AlB2N2P (space group P3m1) by DFT (PBEsol) → elastic stiffness c44 85.45 GPa, Poisson's ratio (Hill) 0.278, isotropic aggregate VP 10.43 km s⁻¹, transverse wave speed cT in a polycrystalline solid 5.788 km s⁻¹, Debye temperature from elastic constants 906.2 K
trigonal InAuPdSb (space group P3m1, No. 156) by PET-OMat-S (machine-learned potential) → elastic stiffness c44 28.40 GPa, Poisson's ratio (Hill) 0.398, isotropic aggregate VP 3.183 km s⁻¹, transverse wave speed cT in a polycrystalline solid 1.311 km s⁻¹, Debye temperature from elastic constants 157.2 K
RuTi2C2N (space group P-3m1) by PET-OMat-S (machine-learned potential) → elastic stiffness c44 171.2 GPa, Poisson's ratio (Hill) 0.303, isotropic aggregate VP 8.155 km s⁻¹, transverse wave speed cT in a polycrystalline solid 4.333 km s⁻¹, Debye temperature from elastic constants 671.0 K
SrMg2Si2 (space group P-3m1) by PET-OMAD-S (machine-learned potential) → elastic stiffness c44 22.56 GPa, Poisson's ratio (Hill) 0.355, isotropic aggregate VP 4.720 km s⁻¹, transverse wave speed cT in a polycrystalline solid 2.237 km s⁻¹, Debye temperature from elastic constants 254.7 K
β-CuPd by r2SCAN meta-GGA → elastic stiffness c44 98.95 GPa, direction-averaged Drude plasma frequency 5.991 eV, directionally averaged resistivity–mean free path product 9.662 10⁻¹⁶ Ω m², Poisson's ratio (Hill) 0.367
trigonal CaCd2Sb2 (space group P-3m1, No. 164) by DFT (PBEsol) → elastic stiffness c44 14.10 GPa, Poisson's ratio (Hill) 0.310, isotropic aggregate VP 3.427 km s⁻¹, transverse wave speed cT in a polycrystalline solid 1.799 km s⁻¹, Debye temperature from elastic constants 197.4 K
rhombohedral AgInSn (space group R3m, No. 160) by DFT (PBEsol) → elastic stiffness c44 0.92 GPa
D022 TiAl3 (space group I4/mmm, No. 139), at 3 GPa by PET-OMAD-S (machine-learned potential) → elastic stiffness c44 99.98 GPa, Poisson's ratio (Hill) 0.188, isotropic aggregate VP 8.144 km s⁻¹, transverse wave speed cT in a polycrystalline solid 5.049 km s⁻¹, Debye temperature from elastic constants 669.6 K; vs experiment: TiAl3 (I4/mmm) at ambient pressure: Poisson's ratio = 0.18; TiAl3 (tetragonal, I4/mmm) at ambient pressure: C44 = 92 GPa (single crystal); TiAl3 (I4/mmm) at ambient pressure: Debye temperature = 681 K (single crystal, 295 K, from elastic constants, ultrasonic velocities)
rhombohedral HgZnS2 (space group R3m, No. 160) by PET-OMAD-S (machine-learned potential) → elastic stiffness c44 21.06 GPa, Poisson's ratio (Hill) 0.345, isotropic aggregate VP 3.924 km s⁻¹, transverse wave speed cT in a polycrystalline solid 1.909 km s⁻¹, Debye temperature from elastic constants 227.6 K
SnSiO4 (space group I41/a) by PET-OMAD-S (machine-learned potential) → elastic stiffness c44 51.59 GPa, Poisson's ratio (Hill) 0.342, isotropic aggregate VP 6.996 km s⁻¹, transverse wave speed cT in a polycrystalline solid 3.432 km s⁻¹, Debye temperature from elastic constants 536.8 K
MoSi2-type AlAu2 by CHGNet 0.3.0 (machine-learned potential) (remark: doubtful: it relaxed to a cell whose proportions differ from the given one's by over 8%) → elastic stiffness c44 8.62 GPa, Poisson's ratio (Hill) 0.479
Ta3W3Al2 (space group R32) by PET-OMAD-S (machine-learned potential) → elastic stiffness c44 110.6 GPa, Poisson's ratio (Hill) 0.305, isotropic aggregate VP 4.705 km s⁻¹, transverse wave speed cT in a polycrystalline solid 2.493 km s⁻¹, Debye temperature from elastic constants 328.7 K
trigonal Pb2ZnSTe2 (space group P-3m1, No. 164) by PET-OMAD-S (machine-learned potential) → elastic stiffness c44 25.55 GPa, Poisson's ratio (Hill) 0.315, isotropic aggregate VP 3.184 km s⁻¹, transverse wave speed cT in a polycrystalline solid 1.654 km s⁻¹, Debye temperature from elastic constants 183.8 K
tetragonal CoAl3 (space group P4/mmm, No. 123) by EAM (force field) → elastic stiffness c44 46.99 GPa, Poisson's ratio (Hill) 0.310
tetragonal YB2C2 (space group P4/mbm, No. 127) by PET-OMAD-S (machine-learned potential) → elastic stiffness c44 91.84 GPa, Poisson's ratio (Hill) 0.210, isotropic aggregate VP 8.978 km s⁻¹, transverse wave speed cT in a polycrystalline solid 5.441 km s⁻¹, Debye temperature from elastic constants 832.0 K; vs experiment: Debye temperature = 680 K (polycrystal, calorimetric, T^3 term of the heat capacity)
rhombohedral Pb2NH (space group R-3m, No. 166) by PET-OMAD-S (machine-learned potential) → elastic stiffness c44 51.38 GPa, Poisson's ratio (Hill) 0.169, isotropic aggregate VP 3.299 km s⁻¹, transverse wave speed cT in a polycrystalline solid 2.083 km s⁻¹, Debye temperature from elastic constants 264.4 K
anti-CdCl2-type Cs2O, at 4.5 GPa by PET-OMAD-S (machine-learned potential) → elastic stiffness c44 2.31 GPa, Poisson's ratio (Hill) 0.396, isotropic aggregate VP 2.637 km s⁻¹, transverse wave speed cT in a polycrystalline solid 1.095 km s⁻¹, Debye temperature from elastic constants 124.1 K
cubic LuS (space group Fm-3m, No. 225), on the lattice of LaS by DFT (PBE) → elastic stiffness c44 2.70 GPa, Poisson's ratio (Hill) 0.379, isotropic aggregate VP 1.803 km s⁻¹, transverse wave speed cT in a polycrystalline solid 0.797 km s⁻¹, Debye temperature from elastic constants 90.88 K
trigonal YAlN2 (space group P3m1, No. 156) by PET-OMat-S (machine-learned potential) → elastic stiffness c44 38.94 GPa, Poisson's ratio (Hill) 0.356, isotropic aggregate VP 6.676 km s⁻¹, transverse wave speed cT in a polycrystalline solid 3.153 km s⁻¹, Debye temperature from elastic constants 433.3 K
B2 CoGa (space group Pm-3m, No. 221) by DFT (PBEsol) → elastic stiffness c44 123.0 GPa, direction-averaged Drude plasma frequency 4.241 eV, directionally averaged resistivity–mean free path product 13.81 10⁻¹⁶ Ω m², Poisson's ratio (Hill) 0.335, isotropic aggregate VP 5.683 km s⁻¹, transverse wave speed cT in a polycrystalline solid 2.833 km s⁻¹
zinc-blende SiC by DFT (PBEsol) → elastic stiffness c44 243.6 GPa, Poisson's ratio (Hill) 0.171, hardness (Vickers, empirical estimate) 28.26 GPa, isotropic aggregate VP 12.10 km s⁻¹, transverse wave speed cT in a polycrystalline solid 7.623 km s⁻¹, Debye temperature from elastic constants 1147 K; vs experiment: C44 = 236 GPa, Poisson's ratio = 0.14 (3C (β)), microindentation hardness = 25.5 GPa (β), longitudinal speed of sound = 11.2 km/s (cubic), Debye temperature = 1200 K (3C, quoted as acoustic-phonon Debye temperature, approximate); SiC (phase not stated): transverse speed of sound = 7485 m/s (ceramic)
gamma TiAl by PET-OMAD-S (machine-learned potential) → elastic stiffness c44 109.6 GPa, Poisson's ratio (Hill) 0.255, isotropic aggregate VP 6.952 km s⁻¹, transverse wave speed cT in a polycrystalline solid 3.987 km s⁻¹, Debye temperature from elastic constants 525.7 K; vs experiment: TiAl (γ, P4/mmm): Poisson's ratio = 0.238
face-centered cubic Ag, at 9 GPa by DFT (PBEsol) → elastic stiffness c44 74.38 GPa, Poisson's ratio (Hill) 0.372, isotropic aggregate VP 4.517 km s⁻¹, transverse wave speed cT in a polycrystalline solid 2.040 km s⁻¹, Debye temperature from elastic constants 273.8 K; vs experiment: Ag (Fm-3m) at ambient pressure: C44 = 46.5 GPa (single crystal, 300 K), Poisson's ratio = 0.367 (isotropic), longitudinal speed of sound = 3600 m/s (typical value), transverse speed of sound = 1.61 km/s (polycrystal, 295 K), Debye temperature = 215 K (representative value)
hexagonal SiSn (space group P-6m2, No. 187), -2.4% biaxial strain in the (0001) plane by DFT (PBEsol) → elastic stiffness c44 26.34 GPa, strain energy 15.20 meV per atom, mean biaxial stress (tension positive) -3.800 GPa, Poisson's ratio (Hill) 0.290, isotropic aggregate VP 5.034 km s⁻¹, transverse wave speed cT in a polycrystalline solid 2.738 km s⁻¹
tetragonal Co2ZrSi2 (space group I4/mmm, No. 139), at 20 GPa by PET-OMAD-S (machine-learned potential) → elastic stiffness c44 150.3 GPa, Poisson's ratio (Hill) 0.284, isotropic aggregate VP 7.832 km s⁻¹, transverse wave speed cT in a polycrystalline solid 4.303 km s⁻¹, Debye temperature from elastic constants 623.5 K
tetragonal Ga2AsN (space group P-4m2, No. 115) by PET-OMAD-S (machine-learned potential) → elastic stiffness c44 63.99 GPa, Poisson's ratio (Hill) 0.256, hardness (Vickers, empirical estimate) 9.136 GPa, isotropic aggregate VP 5.651 km s⁻¹, transverse wave speed cT in a polycrystalline solid 3.237 km s⁻¹, Debye temperature from elastic constants 421.2 K
tetragonal ZrVC2 (space group P4/mmm, No. 123) by PET-OMat-S (machine-learned potential) → elastic stiffness c44 152.0 GPa, Poisson's ratio (Hill) 0.219, isotropic aggregate VP 8.569 km s⁻¹, transverse wave speed cT in a polycrystalline solid 5.138 km s⁻¹, Debye temperature from elastic constants 758.3 K
cubic Cr (space group Im-3m, No. 229) by DFT (PBEsol) → elastic stiffness c44 103.9 GPa, Poisson's ratio (Hill) 0.298, isotropic aggregate VP 7.718 km s⁻¹, transverse wave speed cT in a polycrystalline solid 4.142 km s⁻¹, Debye temperature from elastic constants 616.9 K; vs experiment: C44 = 100.8 GPa (single crystal, 300 K), Poisson's ratio = 0.21 (bcc), longitudinal speed of sound = 6.65 km/s (isotropic), transverse speed of sound = 4.005 km/s (polycrystal, 293 K), Debye temperature = 610 K
body-centered cubic K, at 6 GPa by DFT (PBE) → elastic stiffness c44 6.22 GPa, Poisson's ratio (Hill) 0.430, isotropic aggregate VP 4.049 km s⁻¹, transverse wave speed cT in a polycrystalline solid 1.420 km s⁻¹, Debye temperature from elastic constants 139.3 K; vs experiment: K (Im-3m) at ambient pressure: longitudinal speed of sound = 2.47 km/s (293 K), transverse speed of sound = 1230 m/s (at 12 MHz), Debye temperature = 91 K (calorimetric, limit T to 0 K); K (bcc, Im-3m) at ambient pressure: Poisson's ratio = 0.35 (298 K, annealed); K (cubic, Im-3m) at ambient pressure: C44 = 1.88 GPa (single crystal, 295 K)
NiAgCu2 (space group P4/mmm) by MACE-MPA-0 (machine-learned potential) → elastic stiffness c44 82.93 GPa, Poisson's ratio (Hill) 0.335, isotropic aggregate VP 4.574 km s⁻¹, transverse wave speed cT in a polycrystalline solid 2.281 km s⁻¹, Debye temperature from elastic constants 322.3 K
cubic BAs (space group F-43m, No. 216) by DFT (PBEsol) → elastic stiffness c44 148.8 GPa, Poisson's ratio (Hill) 0.151, hardness (Vickers, empirical estimate) 19.32 GPa, isotropic aggregate VP 7.731 km s⁻¹, transverse wave speed cT in a polycrystalline solid 4.955 km s⁻¹, Debye temperature from elastic constants 677.9 K; vs experiment: C44 = 173 GPa (single crystal, 295 K, picosecond interferometry), Poisson's ratio = 0.22 (cubic), microindentation hardness = 19 GPa (sphalerite, approximate value), Debye temperature = 800 K (zincblende)
bcc Na by DFT (PBEsol) → elastic stiffness c44 6.22 GPa, Poisson's ratio (Hill) 0.342; vs experiment: C44 = 4.34 GPa (bcc, single crystal, 299 K, adiabatic), Poisson's ratio = 0.32 (polycrystal)